Relaxed structures from a DFT study of interstitial Pd in BaTiO3 (R3m)

They can include metastable forms and reference structures, such as a clean host or a free molecule. Learned potentials proposed many of the starting structures, and made any amorphous part.

A periodic cell (Ba12O36PdTi12), relaxed in r2SCAN with forces of up to 0.25 eV/Å left:
61
Lattice="-5.6797 6.5584 -4.6628 2.8399 8.198 4.6628 5.6797 6.5584 -4.6628" pbc="T T T"
O 2.885 9.791 -6.912
O 1.433 12.29 -6.879
O 0.124 14.943 -6.863
Pd -1.743 11.197 -6.524
Ti -2.773 8.222 -5.803
Ti 2.981 8.199 -5.821
Ti 0.093 13.065 -5.768
Ba -0.045 6.582 -4.666
Ba -5.618 6.544 -4.642
O -2.884 6.529 -4.585
O -1.479 9.015 -4.605
O 1.361 9.036 -4.576
O 4.219 8.96 -4.595
Ba 2.86 11.448 -4.636
O -0.053 11.475 -4.597
O 4.185 13.95 -4.632
O 1.41 13.965 -4.571
Ba 0.007 16.376 -4.595
O 2.79 16.429 -4.616
Ti -2.749 4.974 -3.484
Ti 0.029 9.788 -3.485
Ti 2.88 14.635 -3.467
Ti 5.735 9.752 -3.372
O 1.333 5.77 -2.352
O 4.516 6.422 -2.428
Ba 5.657 13.116 -2.369
Ba 3.154 17.799 -2.353
Ba -0.004 3.281 -2.275
O -1.466 5.734 -2.335
Ba -2.817 8.202 -2.27
Ba 2.789 8.227 -2.263
O -0.055 8.251 -2.317
O 1.353 10.675 -2.289
O 4.162 10.681 -2.281
Ba -0.013 13.1 -2.279
O 2.787 13.119 -2.315
O 4.256 15.49 -2.318
O -1.512 10.699 -2.217
O 7.002 10.721 -2.237
O 1.37 15.586 -2.225
Ti 2.806 11.38 -1.174
Ti 0.077 6.508 -1.143
Ti -2.806 11.431 -1.031
O -0.062 4.98 -0.014
O 1.343 7.375 -0.008
Ba 0.009 9.805 0.028
O 2.786 9.873 0.028
O 4.141 12.289 -0.018
O 6.98 12.332 0.011
O 5.596 14.755 -0.014
O 1.36 2.496 0.109
O 4.204 7.409 0.118
O -1.488 12.283 0.065
O 1.347 12.311 0.051
Ba 2.636 4.985 0.408
Ti 5.513 13.147 0.878
Ti 2.945 8.179 1.254
O 2.784 6.645 2.411
O 1.387 9.033 2.398
O 4.198 8.992 2.382
O 5.477 11.285 2.354

A periodic cell (Ba12O36PdTi12), relaxed in r2SCAN with forces of up to 0.20 eV/Å left:
61
Lattice="-5.6797 6.5584 -4.6628 2.8399 8.198 4.6628 5.6797 6.5584 -4.6628" pbc="T T T"
Ba 0.061 12.819 -8.899
O -2.873 9.819 -6.884
O 2.889 9.84 -6.883
Ba 0.003 9.857 -6.925
O -1.464 12.262 -6.886
O 0.008 14.716 -6.852
O 1.437 17.251 -6.893
O 1.439 12.294 -6.797
Ti 0.077 13.199 -5.715
Ba 0.013 6.631 -4.652
Ba -2.833 11.49 -4.658
O 2.888 6.574 -4.598
O -1.377 9.057 -4.556
O 1.397 9.059 -4.567
Ba 2.873 11.525 -4.634
O -1.437 13.924 -4.592
O 1.395 13.957 -4.558
O 4.283 13.991 -4.574
O 2.835 16.386 -4.567
O -2.857 6.558 -4.54
O -4.235 9.053 -4.509
O 4.229 9.096 -4.484
O 0.001 11.483 -4.53
O 1.399 18.86 -4.544
Ti 0.014 9.865 -3.555
Ti 5.698 9.864 -3.573
Ti -2.808 4.956 -3.518
Ti 2.891 5.006 -3.521
Ti 2.89 14.873 -3.456
Ba 0.062 3.749 -2.514
O 1.427 5.875 -2.28
Ba -2.835 8.232 -2.289
Ba 2.873 8.228 -2.312
Ba 0.022 13.129 -2.271
O 2.85 13.118 -2.254
Ba 5.67 13.103 -2.3
O -1.188 15.511 -2.35
O -1.411 5.853 -2.239
O 0.006 8.257 -2.221
O -1.456 10.711 -2.235
O 1.463 10.697 -2.234
O 4.253 10.693 -2.224
O -2.849 13.127 -2.207
O 1.451 15.617 -2.233
O 4.17 15.626 -2.242
Ti 2.877 11.515 -1.257
Ti 0.008 6.713 -1.171
Ti -2.849 11.502 -1.247
Ti -0.01 16.414 -1.221
Ti 5.708 16.433 -1.207
O 1.459 7.361 0.017
Ba -0.003 9.928 -0.008
Ba 5.693 9.895 0.03
O 4.305 12.368 0.038
O 0.019 4.896 0.094
O 2.85 9.823 0.109
O -1.365 12.293 0.143
O 1.395 12.384 0.072
Ti 2.841 8.195 1.053
O 1.039 8.901 2.162
Pd 2.625 9.587 3.15

A periodic cell (Ba12O36PdTi12), relaxed in r2SCAN with forces of up to 0.44 eV/Å left:
61
Lattice="-5.6797 6.5584 -4.6628 2.8399 8.198 4.6628 5.6797 6.5584 -4.6628" pbc="T T T"
Ba 0.007 13.115 -9.286
O 2.867 9.839 -6.963
O 1.33 12.315 -6.937
Ti -2.766 8.226 -5.82
Ti 2.936 8.181 -5.789
Ti 0.064 13.061 -5.762
Pd -1.278 10.39 -5.441
Ba 0.053 6.557 -4.663
Ba 2.853 11.456 -4.657
O 1.37 14.022 -4.661
O 4.152 13.973 -4.652
O 2.811 16.446 -4.747
O 2.799 6.596 -4.645
O 4.202 9.016 -4.628
O 1.349 9.056 -4.593
Ba 0.014 16.413 -4.64
O -1.529 8.656 -4.458
O 0.153 11.683 -4.512
Ti -2.726 4.988 -3.533
Ti 2.874 14.658 -3.492
Ti 2.93 4.902 -3.448
Ti 0.111 9.79 -3.382
Ti 5.695 9.771 -3.437
Ba 3.166 17.882 -2.633
O -1.494 5.794 -2.353
O -1.507 10.71 -2.373
O 2.775 13.152 -2.356
Ba -0.009 3.333 -2.286
O 1.316 5.811 -2.271
O 4.18 5.803 -2.339
Ba -2.888 8.199 -2.292
Ba 2.845 8.185 -2.276
O -0.036 8.261 -2.25
O 5.626 8.263 -2.324
O 1.363 10.647 -2.268
O 4.171 10.684 -2.288
O 6.989 10.695 -2.306
Ba 5.647 13.147 -2.273
Ba 0.007 13.152 -2.291
O 4.23 15.532 -2.35
O 1.353 15.643 -2.293
Ti -0.002 6.589 -1.153
Ti -2.757 11.448 -1.203
Ti 2.917 11.445 -1.107
O -1.448 12.295 -0.085
O -0.133 5.005 0.001
O 1.276 7.465 0.015
Ba 0.038 9.843 0.031
O 2.804 9.896 0.046
O 1.379 12.345 0.035
O 4.187 12.32 -0.035
O -0.102 14.699 0.019
O 1.344 2.533 0.053
O 4.164 7.428 0.069
O 7.038 12.35 0.071
Ba 2.444 5.188 0.214
Ti 2.925 8.249 1.243
O 5.513 11.491 2.243
O 2.762 6.642 2.375
O 4.186 9.037 2.356
O 1.378 9.064 2.397

A periodic cell (Ba26O78PdTi26, charge +2), relaxed in r2SCAN:
131
Lattice="-2.8399 11.4772 -4.6628 -8.5196 -1.6396 -9.3255 -5.6797 6.5584 9.3255" pbc="T T T"
O -9.885 4.125 -11.551
O -9.995 9.053 -11.51
Ti -11.408 9.855 -10.583
O -8.507 3.283 -9.245
O -9.994 5.779 -9.188
O -11.473 8.174 -9.192
O -12.821 10.683 -9.235
O -7.174 10.691 -9.192
O -9.971 10.782 -9.196
O -14.212 13.086 -9.233
Ba -8.949 8.447 -8.954
Ti -8.506 1.596 -8.227
Ti -11.412 6.505 -8.199
Ti -8.517 11.555 -8.215
Ba -8.53 4.938 -6.973
Ba -5.705 9.83 -6.971
O -8.535 0.006 -6.917
O -9.967 2.484 -6.902
O -7.068 2.489 -6.9
O -11.381 4.886 -6.887
O -5.675 4.927 -6.911
O -7.148 7.398 -6.859
Ba -11.409 9.852 -6.939
O -12.756 12.314 -6.913
O -9.951 12.343 -6.909
O -9.953 7.386 -6.804
O -8.547 9.833 -6.801
Ti -11.348 13.125 -5.959
Ti -5.678 3.242 -5.893
Ti -11.346 3.261 -5.903
Ti -8.507 8.173 -5.815
Ba -8.53 1.653 -4.671
Ba -8.462 11.447 -4.677
Ba -2.838 11.462 -4.657
O -5.672 1.672 -4.574
O -9.921 4.112 -4.566
O -7.12 4.12 -4.569
O -4.221 4.128 -4.57
Ba -11.36 6.521 -4.643
Ba -5.669 6.553 -4.623
O -4.268 9.013 -4.556
O -11.335 11.354 -4.632
O -5.676 11.436 -4.566
Ba -14.171 11.458 -4.641
O -15.586 13.934 -4.557
O -12.777 13.935 -4.558
O -8.51 6.527 -4.529
O -12.749 8.98 -4.548
O -9.947 8.972 -4.512
O -7.07 9.015 -4.529
Ti -8.505 4.902 -3.572
Ti -2.836 4.918 -3.581
Ti -11.342 9.74 -3.573
Ti -5.652 9.824 -3.57
Ti -14.176 14.742 -3.596
Ba -10.948 12.876 -2.643
Ba -11.357 3.268 -2.335
Ba -5.662 3.303 -2.323
Ba -14.192 8.163 -2.324
Ba -8.494 8.165 -2.293
Ba -2.815 8.202 -2.288
Ba -5.67 13.115 -2.333
O -4.244 0.855 -2.235
O -8.527 3.256 -2.25
O -2.818 3.251 -2.235
O -12.761 5.723 -2.221
O -9.966 5.737 -2.211
O -7.062 5.735 -2.216
O -4.259 5.748 -2.226
O -11.364 8.152 -2.22
O -5.653 8.159 -2.217
O -9.834 10.6 -2.214
O -7.065 10.633 -2.208
O -12.778 10.669 -2.226
O -4.245 10.683 -2.246
O -8.421 13.045 -2.226
O -14.187 13.111 -2.212
O -12.777 15.566 -2.21
Ti -2.824 1.643 -1.253
Ti -11.338 6.536 -1.233
Ti -5.655 6.552 -1.244
Ti -14.175 11.355 -1.197
Ti -8.415 11.412 -1.218
Pd -12.743 13.912 -1.05
O -6.991 2.497 0.026
Ba -8.49 4.899 0.019
Ba -2.812 4.919 0.004
Ba -11.323 9.82 0.006
Ba -5.664 9.814 0.033
Ba -8.501 14.725 0.002
O -4.228 2.484 0.091
O -1.375 2.478 0.089
O -11.35 4.878 0.119
O -5.64 4.899 0.107
O -12.8 7.392 0.112
O -9.916 7.378 0.113
O -7.126 7.376 0.12
O -4.258 7.362 0.116
O -8.499 9.804 0.119
O -12.767 12.283 0.131
O -9.97 12.311 0.12
O -7.076 12.284 0.118
O -11.349 14.754 0.134
Ti -5.588 3.306 1.064
Ti -8.507 8.181 1.094
Ti -5.672 13.111 1.087
Ti -11.245 13.044 1.232
O -7.126 4.095 2.437
O -4.238 4.103 2.423
Ba -11.356 6.534 2.364
O -8.528 6.508 2.446
Ba -5.671 6.551 2.354
O -9.97 9.037 2.438
O -5.671 11.439 2.449
Ba -8.482 11.451 2.363
O -9.939 13.922 2.423
O -7.129 13.942 2.442
O -8.531 16.341 2.441
O -7.086 9.011 2.451
O -4.307 8.999 2.461
Ti -5.687 9.82 3.433
Ti -8.487 14.752 3.447
Ti -8.417 4.955 3.469
Ba -8.511 8.202 4.681
O -7.108 5.719 4.753
O -4.305 5.731 4.774
O -5.693 8.137 4.784
O -7.109 10.665 4.775
O -8.504 13.094 4.768
Ti -5.659 6.55 5.777
O -7.124 7.37 7.094

A periodic cell (Ba26O78PdTi26, charge +4, atomic moments summing to 1.8 μB), relaxed in r2SCAN:
131
Lattice="-2.8399 11.4772 -4.6628 -8.5196 -1.6396 -9.3255 -5.6797 6.5584 9.3255" pbc="T T T"
O -9.901 4.119 -11.569
O -9.969 9.037 -11.533
Ti -11.417 9.842 -10.584
O -8.506 3.289 -9.254
O -12.81 10.677 -9.256
O -9.963 5.774 -9.22
O -11.466 8.174 -9.214
O -7.153 10.673 -9.222
O -9.954 10.785 -9.207
O -14.209 13.081 -9.246
Ba -8.964 8.454 -8.937
Ti -8.508 1.558 -8.22
Ti -11.421 6.5 -8.201
Ti -8.514 11.555 -8.217
Ba -8.535 4.915 -6.963
Ba -5.688 9.842 -6.961
O -8.524 -0.001 -6.935
O -9.967 2.475 -6.915
O -7.061 2.481 -6.905
O -11.368 4.885 -6.911
O -5.687 4.925 -6.921
O -12.806 7.355 -6.886
O -7.126 7.384 -6.899
Ba -11.413 9.854 -6.945
O -12.749 12.313 -6.917
O -9.938 12.337 -6.928
O -9.935 7.38 -6.811
O -8.531 9.827 -6.81
Ti -11.334 13.119 -5.97
Ti -5.673 3.209 -5.884
Ti -11.346 3.25 -5.915
Ti -8.512 8.173 -5.811
Ba -8.533 1.646 -4.678
Ba -11.352 6.518 -4.657
Ba -14.165 11.445 -4.654
Ba -8.45 11.445 -4.688
Ba -2.851 11.465 -4.673
O -5.659 1.664 -4.589
O -9.914 4.11 -4.579
O -7.117 4.112 -4.574
O -4.221 4.124 -4.586
O -8.496 6.525 -4.55
Ba -5.663 6.547 -4.605
O -12.739 8.982 -4.555
O -4.265 9.009 -4.566
O -11.326 11.354 -4.641
O -5.671 11.428 -4.578
O -15.6 13.926 -4.578
O -9.936 8.968 -4.532
O -7.063 9.002 -4.55
O -12.792 13.94 -4.541
Ti -8.501 4.896 -3.581
Ti -2.84 4.915 -3.599
Ti -11.331 9.74 -3.586
Ti -5.651 9.814 -3.584
Ti -14.218 14.766 -3.632
Ba -10.932 12.864 -2.65
Ba -11.343 3.264 -2.359
O -4.238 0.845 -2.258
O -8.525 3.253 -2.251
Ba -5.657 3.303 -2.329
Ba -14.189 8.154 -2.339
Ba -8.487 8.162 -2.304
Ba -2.834 8.191 -2.298
O -4.229 10.68 -2.259
Ba -5.673 13.108 -2.346
O -2.815 3.247 -2.249
O -12.766 5.715 -2.244
O -9.967 5.739 -2.225
O -7.063 5.733 -2.222
O -4.261 5.744 -2.235
O -11.365 8.154 -2.233
O -5.649 8.156 -2.224
O -9.831 10.594 -2.225
O -7.062 10.63 -2.222
O -12.792 10.692 -2.219
O -8.42 13.046 -2.235
O -14.165 13.136 -2.202
O -12.793 15.526 -2.196
Ti -2.819 1.644 -1.271
Ti -5.661 6.544 -1.252
Ti -11.328 6.547 -1.246
Ti -14.229 11.295 -1.171
Ti -8.406 11.404 -1.232
Pd -12.764 13.921 -1.078
O -6.994 2.489 0.018
Ba -8.483 4.9 0.01
Ba -2.83 4.904 0
Ba -11.32 9.81 0.005
Ba -5.663 9.811 0.023
Ba -8.491 14.725 -0.002
O -4.231 2.479 0.075
O -1.371 2.476 0.079
O -11.355 4.884 0.101
O -5.646 4.895 0.105
O -12.802 7.389 0.098
O -9.918 7.379 0.095
O -7.123 7.377 0.11
O -4.24 7.361 0.107
O -8.501 9.81 0.106
O -12.787 12.348 0.075
O -10.01 12.33 0.115
O -7.075 12.283 0.108
O -11.414 14.736 0.084
Ti -5.584 3.293 1.052
Ti -8.502 8.183 1.075
Ti -5.671 13.107 1.075
Ti -11.225 13.034 1.33
Ba -11.358 6.542 2.349
Ba -5.658 6.55 2.342
O -7.163 4.094 2.445
O -4.242 4.101 2.415
O -8.534 6.526 2.428
O -9.969 9.038 2.427
O -7.073 9.011 2.436
Ba -8.464 11.442 2.357
O -5.661 11.435 2.436
O -9.946 13.926 2.408
O -7.125 13.939 2.431
O -8.525 16.332 2.431
Ti -5.682 9.818 3.418
Ti -8.39 5.033 3.5
Ti -8.46 14.761 3.451
O -7.114 5.713 4.74
Ba -8.497 8.222 4.677
O -4.301 5.728 4.76
O -5.683 8.13 4.769
O -7.101 10.662 4.759
O -8.503 13.09 4.751
Ti -5.618 6.569 5.787
O -7.12 7.369 7.079

A periodic cell (Ba26O78PdTi26), relaxed in r2SCAN with forces of up to 0.10 eV/Å left:
131
Lattice="-2.8399 11.4772 -4.6628 -8.5196 -1.6396 -9.3255 -5.6797 6.5584 9.3255" pbc="T T T"
O -9.827 4.039 -11.512
O -9.874 9.033 -11.488
Ti -11.21 9.82 -10.42
Ba -8.466 8.159 -9.285
O -8.465 3.314 -9.212
O -9.958 5.757 -9.18
O -11.356 8.194 -9.209
O -9.892 10.695 -9.177
O -7.112 10.669 -9.194
O -14.183 13.101 -9.18
O -12.782 10.692 -9.134
Ti -11.347 6.526 -8.195
Ti -8.478 11.49 -8.188
Ti -8.454 1.54 -8.117
Ba -5.657 9.82 -7.029
O -9.952 2.509 -6.855
O -7.02 2.566 -6.885
O -11.345 4.917 -6.861
Ba -8.49 4.914 -6.946
O -9.925 7.386 -6.88
O -7.114 7.384 -6.873
Ba -11.347 9.834 -6.925
O -8.516 9.809 -6.883
O -9.946 12.309 -6.855
O -8.298 0.235 -6.82
O -5.621 4.929 -6.848
O -12.804 7.395 -6.815
O -12.751 12.315 -6.844
Ti -11.322 3.299 -5.857
Ti -5.657 3.272 -5.861
Ti -8.515 8.193 -5.908
Ti -11.341 13.123 -5.864
Ba -8.491 1.668 -4.594
Ba -5.651 6.539 -4.608
Ba -11.325 6.553 -4.605
O -7.175 8.982 -4.606
O -4.333 9.036 -4.627
Ba -14.146 11.453 -4.602
Ba -8.552 11.499 -4.642
O -5.737 11.472 -4.621
Ba -16.959 16.369 -4.644
O -5.663 1.622 -4.534
O -9.905 4.107 -4.523
O -7.092 4.111 -4.52
O -4.203 4.096 -4.511
O -8.503 6.514 -4.522
O -12.754 9.004 -4.488
O -9.957 9.015 -4.534
O -11.342 11.426 -4.516
O -15.558 13.941 -4.527
O -12.754 13.94 -4.531
O -9.894 13.944 -4.522
Ti -5.802 9.857 -3.771
Ti -8.486 4.928 -3.528
Ti -2.815 4.854 -3.515
Ti -11.301 9.823 -3.507
Ti -14.136 14.725 -3.515
Ba -2.505 7.954 -2.356
O -3.946 11.399 -2.397
Ba -11.326 3.278 -2.272
Ba -5.662 3.262 -2.283
Ba -8.496 8.177 -2.261
O -7.145 10.667 -2.258
Ba -11.323 13.097 -2.278
Ba -5.697 13.177 -2.254
O -4.23 0.839 -2.22
O -8.505 3.235 -2.189
O -2.818 3.246 -2.195
O -12.717 5.734 -2.197
O -9.922 5.738 -2.187
O -7.063 5.682 -2.172
O -4.233 5.711 -2.176
O -5.782 8.014 -2.219
Ba -14.157 8.163 -2.232
O -11.314 8.151 -2.187
O -12.728 10.639 -2.179
O -9.903 10.651 -2.202
O -14.105 13.084 -2.203
O -8.501 13.083 -2.188
O -12.706 15.58 -2.204
Pd -4.526 9.616 -1.824
Ti -2.808 1.627 -1.207
Ti -11.324 6.54 -1.194
Ti -5.641 6.49 -1.174
Ti -8.472 11.46 -1.212
Ti -14.085 11.352 -1.131
Ba -8.483 14.737 0.049
O -4.266 2.473 0.14
O -11.32 4.879 0.143
Ba -8.494 4.901 0.051
Ba -2.781 4.891 0.062
O -12.752 7.398 0.117
O -9.898 7.365 0.149
Ba -11.303 9.807 0.066
O -12.713 12.293 0.14
O -9.942 12.301 0.137
O -7.068 12.303 0.147
O -11.326 14.729 0.125
O -1.361 2.449 0.155
O -5.657 4.881 0.152
O -7.12 7.374 0.186
O -4.233 7.375 0.151
O -8.519 9.794 0.157
Ba -5.867 9.882 0.427
Ti -5.65 3.273 1.136
Ti -11.309 13.078 1.14
Ti -5.638 13.138 1.149
Ti -8.518 8.145 1.168
Ba -11.302 6.546 2.383
Ba -5.656 6.552 2.4
Ba -8.502 11.468 2.411
O -9.882 13.942 2.447
O -7.088 4.103 2.472
O -4.222 4.13 2.477
O -8.499 6.52 2.478
O -9.942 9.021 2.482
O -5.673 11.461 2.542
O -7.104 13.954 2.475
O -8.487 16.369 2.45
O -7.085 9.006 2.558
Ti -8.48 4.881 3.461
Ti -8.501 14.737 3.452
Ti -5.639 9.82 3.588
Ba -8.492 8.17 4.714
O -7.041 5.745 4.799
O -4.257 5.756 4.805
O -5.649 8.174 4.833
O -7.094 10.636 4.84
O -8.49 13.058 4.784
Ti -5.639 6.528 5.804
O -7.107 7.381 7.139

A periodic cell (Ba26O78PdTi26, charge +1, atomic moments summing to 1 μB), relaxed in r2SCAN:
131
Lattice="-2.8399 11.4772 -4.6628 -8.5196 -1.6396 -9.3255 -5.6797 6.5584 9.3255" pbc="T T T"
O -9.93 9.007 -11.507
Ti -11.265 9.842 -10.503
Ba -8.461 8.169 -9.276
O -8.455 3.239 -9.161
O -9.927 5.75 -9.169
O -12.802 10.672 -9.153
O -9.886 10.672 -9.19
O -7.095 10.65 -9.172
O -14.144 13.125 -9.181
O -11.207 8.232 -9.073
Ti -8.462 1.608 -8.18
Ti -8.478 11.458 -8.184
Ti -11.249 6.515 -8.127
Ba -8.455 4.9 -6.926
Ba -11.332 9.832 -6.92
Ba -5.639 9.822 -6.949
O -8.46 -0.028 -6.827
O -9.922 2.467 -6.841
O -7.038 2.457 -6.834
O -11.294 4.904 -6.829
O -5.625 4.876 -6.837
O -12.784 7.392 -6.821
O -9.875 7.352 -6.825
O -7.078 7.379 -6.842
O -8.49 9.789 -6.85
O -12.723 12.318 -6.85
O -9.919 12.291 -6.844
Ti -11.303 3.264 -5.863
Ti -8.459 8.188 -5.853
Ti -11.285 13.127 -5.857
Ti -5.646 3.253 -5.845
Ba -8.467 1.637 -4.6
Ba -11.299 6.547 -4.591
Ba -5.615 6.542 -4.602
Ba -14.098 11.439 -4.63
Ba -8.471 11.462 -4.614
O -15.468 13.965 -4.59
Ba -16.976 16.37 -4.602
O -5.643 1.594 -4.499
O -9.855 4.113 -4.515
O -7.065 4.101 -4.509
O -4.186 4.068 -4.505
O -8.452 6.524 -4.498
O -12.712 9.005 -4.486
O -9.907 9.012 -4.507
O -7.028 9.035 -4.529
O -4.223 9.017 -4.504
O -11.316 11.428 -4.51
O -5.647 11.444 -4.526
O -9.866 13.936 -4.528
O -12.708 13.956 -4.523
Ti -2.783 4.81 -3.522
Ti -8.462 4.916 -3.529
Ti -11.286 9.825 -3.519
Ti -5.615 9.815 -3.541
Ti -14.064 14.78 -3.547
Ba -2.394 7.957 -2.591
Ba -11.296 3.291 -2.278
Ba -5.627 3.251 -2.276
Ba -8.459 8.197 -2.256
Ba -11.301 13.112 -2.283
Ba -5.636 13.101 -2.259
O -4.193 0.817 -2.177
O -8.458 3.239 -2.183
O -2.803 3.246 -2.181
O -12.704 5.726 -2.175
O -9.901 5.739 -2.177
O -7.011 5.727 -2.166
O -4.22 5.761 -2.182
O -11.297 8.15 -2.168
O -5.71 8.14 -2.241
Ba -14.136 8.16 -2.248
O -15.469 10.599 -2.17
O -12.703 10.626 -2.161
O -9.883 10.668 -2.194
O -4.207 10.75 -2.239
O -14.057 13.041 -2.18
O -8.493 13.1 -2.199
O -12.718 15.574 -2.194
O -7.105 10.682 -2.136
Ti -2.785 1.596 -1.182
Ti -11.293 6.545 -1.197
Ti -5.612 6.498 -1.179
Ti -14.055 11.41 -1.169
Ti -8.512 11.504 -1.213
Pd -4.167 8.987 -1.009
Ba -8.477 14.76 0.039
Ba -8.444 4.917 0.052
O -5.643 4.882 0.13
Ba -2.764 4.9 0.052
Ba -11.3 9.807 0.078
O -9.936 12.309 0.143
O -11.324 14.718 0.141
O -4.239 2.468 0.156
O -1.349 2.453 0.16
O -11.282 4.892 0.154
O -9.894 7.349 0.163
O -4.193 7.256 0.249
O -12.759 7.369 0.163
O -7.103 7.412 0.177
O -8.584 9.79 0.19
O -12.711 12.277 0.162
O -7.087 12.399 0.176
Ba -6.045 10.066 0.402
Ti -5.616 3.268 1.13
Ti -11.307 13.103 1.137
Ti -8.527 8.14 1.171
Ti -5.615 13.184 1.159
Ba -11.316 6.54 2.405
Ba -5.645 6.562 2.401
Ba -8.515 11.479 2.432
O -7.087 4.111 2.476
O -4.194 4.117 2.469
O -8.495 6.513 2.488
O -9.941 8.992 2.506
O -9.872 13.945 2.459
O -7.071 13.971 2.463
O -8.486 16.365 2.465
O -7.066 9.016 2.564
O -5.661 11.464 2.565
Ti -8.459 14.741 3.421
Ti -8.461 4.899 3.477
Ti -5.615 9.805 3.551
Ba -8.48 8.155 4.732
O -8.453 13.007 4.732
O -7.041 5.742 4.807
O -4.242 5.747 4.812
O -5.627 8.159 4.837
O -7.069 10.614 4.855
Ti -5.617 6.531 5.806
O -7.084 7.378 7.156

A periodic cell (Ba26O78PdTi26, charge +3, atomic moments summing to 0.9 μB), relaxed in r2SCAN with forces of up to 0.11 eV/Å left:
131
Lattice="-2.8399 11.4772 -4.6628 -8.5196 -1.6396 -9.3255 -5.6797 6.5584 9.3255" pbc="T T T"
O -9.917 4.055 -11.578
O -10.051 9.042 -11.636
Ti -11.454 9.855 -10.578
Ba -8.936 7.943 -9.646
O -8.507 3.261 -9.247
O -10.045 5.678 -9.235
O -11.455 8.135 -9.226
O -12.796 10.669 -9.234
O -9.907 10.666 -9.213
O -7.11 10.66 -9.215
O -14.209 13.086 -9.228
Ti -8.534 1.63 -8.241
Ti -11.47 6.489 -8.218
Ti -8.625 11.558 -8.198
Pd -7.136 9.009 -8.054
Ba -8.558 4.903 -7
Ba -11.386 9.803 -6.994
O -8.552 -0.01 -6.895
O -9.973 2.487 -6.9
O -7.077 2.484 -6.886
O -11.384 4.9 -6.897
O -5.685 4.92 -6.915
O -9.889 7.41 -6.88
O -7.094 7.38 -6.872
O -8.486 9.826 -6.912
O -12.718 12.304 -6.897
O -9.92 12.289 -6.919
Ba -5.229 10.074 -6.618
Ti -5.685 3.228 -5.889
Ti -11.382 3.259 -5.918
Ti -11.38 13.111 -5.886
Ti -8.617 8.086 -5.713
Ba -8.564 1.641 -4.672
Ba -14.181 11.433 -4.668
O -5.686 1.623 -4.578
O -9.897 4.125 -4.564
O -7.121 4.123 -4.566
O -4.24 4.107 -4.574
Ba -11.376 6.534 -4.648
O -8.509 6.561 -4.586
Ba -5.656 6.572 -4.636
O -12.725 9.016 -4.569
O -9.918 9.009 -4.586
O -7.066 9.047 -4.552
O -11.34 11.431 -4.571
Ba -8.503 11.478 -4.636
O -15.566 13.908 -4.585
O -12.77 13.928 -4.602
O -9.921 13.935 -4.571
O -4.258 9.039 -4.467
O -5.673 11.481 -4.486
Ti -2.836 4.875 -3.585
Ti -11.382 9.836 -3.558
Ti -14.189 14.726 -3.633
Ti -8.507 4.851 -3.544
Ti -5.698 9.831 -3.492
Ba -2.89 8.15 -2.355
O -8.498 3.247 -2.257
Ba -11.345 3.269 -2.347
Ba -5.676 3.296 -2.313
Ba -14.185 8.162 -2.331
Ba -8.521 8.19 -2.287
O -12.783 10.62 -2.254
O -14.203 12.986 -2.314
Ba -11.372 13.091 -2.319
Ba -5.711 13.131 -2.322
O -4.21 0.838 -2.216
O -2.861 3.281 -2.238
O -12.732 5.746 -2.245
O -9.945 5.743 -2.24
O -7.09 5.747 -2.241
O -4.3 5.757 -2.235
O -11.339 8.158 -2.244
O -5.701 8.174 -2.209
O -9.923 10.659 -2.23
O -7.14 10.66 -2.209
O -4.294 10.686 -2.199
O -8.535 13.083 -2.23
O -12.778 15.55 -2.221
Ti -11.335 6.549 -1.259
Ti -14.219 11.37 -1.274
Ti -2.851 1.699 -1.218
Ti -5.697 6.536 -1.241
Ti -8.534 11.468 -1.248
Ba -14.146 4.942 0.046
Ba -8.52 4.913 -0.003
Ba -2.861 4.913 0.01
Ba -11.363 9.785 -0.001
Ba -5.713 9.825 0.027
Ba -8.53 14.749 0.024
O -4.29 2.482 0.099
O -1.411 2.505 0.109
O -11.343 4.86 0.083
O -5.708 4.88 0.099
O -12.815 7.382 0.108
O -9.935 7.372 0.109
O -7.156 7.378 0.109
O -4.3 7.354 0.111
O -8.548 9.803 0.115
O -12.751 12.322 0.098
O -9.979 12.322 0.105
O -7.082 12.305 0.103
O -11.418 14.78 0.157
Ti -5.697 3.266 1.083
Ti -8.534 8.189 1.084
Ti -5.698 13.098 1.076
Ti -11.358 12.947 1.171
Ba -11.388 6.521 2.338
Ba -5.712 6.531 2.345
Ba -8.504 11.443 2.346
O -7.149 4.091 2.449
O -4.253 4.112 2.433
O -8.55 6.521 2.443
O -9.987 9.026 2.447
O -7.088 9.008 2.44
O -4.289 8.991 2.43
O -5.67 11.421 2.423
O -7.078 13.905 2.427
O -9.878 13.968 2.441
O -8.393 16.353 2.451
Ti -8.534 4.926 3.379
Ti -5.697 9.806 3.415
Ti -8.435 14.68 3.435
O -4.259 5.749 4.746
Ba -8.508 8.167 4.702
O -8.498 13.081 4.747
O -7.053 5.744 4.804
O -5.663 8.164 4.751
O -7.122 10.641 4.755
Ti -5.616 6.559 5.736
O -7.079 7.487 7.132
